Simulation summary

| compound | space group | method | remark | E_f [eV/atom] | experiment |
|---|---|---|---|---|---|
| Nb2NaLiO6 | Pmm2 | MACE-MPA-0 (machine-learned potential) | - | -2.6 | - |
| CaVSb2 | R3m | MACE-MPA-0 (machine-learned potential) | doubtful: it relaxed to a cell whose proportions differ from the given one's by over 8% | -0.3 | - |
| LiAgK2TeSe | I2_12_12_1 | r²SCAN+D4 | doubtful: it includes the strain energy of another functional's geometry | -1.0 | - |
| Sc2Ba2O5 | P4/mmm | optB88-vdW | doubtful: it includes the strain energy of another functional's geometry | -3.5 | - |
| ZnCo2Ge2 | P-3m1 | SevenNet-l3i5 (machine-learned potential) | - | -0.2 | - |
| Cu2LuLaO2S2 | P4mm | PBEsol | - | -2.1 | - |
| AuCaAs | P-6m2 | optPBE-vdW | - | -0.9 | - |
| ScRhFeCd | F-43m | PBEsol | - | -0.2 | - |
| PdKCsO2 | C2/m | PBEsol | - | -1.0 | - |
| PdSi2 | Fm-3m | r2SCAN | - | -0.1 | - |
| Au2ScHgSi2 | P-6m2 | OFR2 | - | -0.3 | - |
| K2RbCsO4 | C2 | r2SCAN | - | -1.1 | - |
| V2W4CN | P-3m1 | r2SCAN | - | 0.1 | - |
| IrCu2 | Cmcm | HSE06 | doubtful: it includes the strain energy of another functional's geometry | 0.2 | - |
| GaB5P6 | P31m | PBEsol | - | -0.3 | - |
| AlTa4Ge | I422 | r2SCAN | - | -0.3 | - |
| TePBr | P3m1 | rev-vdW-DF2 | - | -0.2 | - |
| Zn5Sr | P6/mmm | r²SCAN+rVV10+SOC | - | -0.2 | - |
| Cs3TeO3F3 | R3 | PBEsol | - | -2.0 | - |
| InAgHf2 | P4/mmm | r2SCAN | - | -0.1 | - |
| In4HgAs4O | R3m | r²SCAN+D3(BJ)-ATM | doubtful: it includes the strain energy of another functional's geometry | -0.4 | - |
| Sn4Ge2Si3C3 | P1 | optB86b-vdW | doubtful: it includes the strain energy of another functional's geometry | 0.6 | - |
| LiGaTe2 | P3m1 | r²SCAN+rVV10 | - | -0.5 | - |
| WHf2 | I4/mmm | r2SCAN | - | 0.1 | - |
| GaPd2Mg | Fm-3m | WC | - | -0.7 | - |
| ZnNb5 | P-62m | PBEsol | - | 0.2 | - |
| Ga2ZnS2Te2 | P1 | LDA | - | -0.6 | - |
| SnGe4Se4Te | R3m | r²SCAN+rVV10 | - | -0.2 | - |
| RuSe2 | P4_2/mnm | RPA@r²SCAN | - | -0.2 | RuSe2 (Pa-3): formation enthalpy = -162.1 kJ/mol (298.15 K, static decomposition pressures) |
| PdPtY2P2 | P-6m2 | PBEsol | - | -1.4 | - |
| CuPd2Pt | Cmmm | MS-PBEl | - | -0.1 | - |
| Rb2K2BeP2 | R3m | r²SCAN+D3(BJ)-ATM | - | -0.5 | - |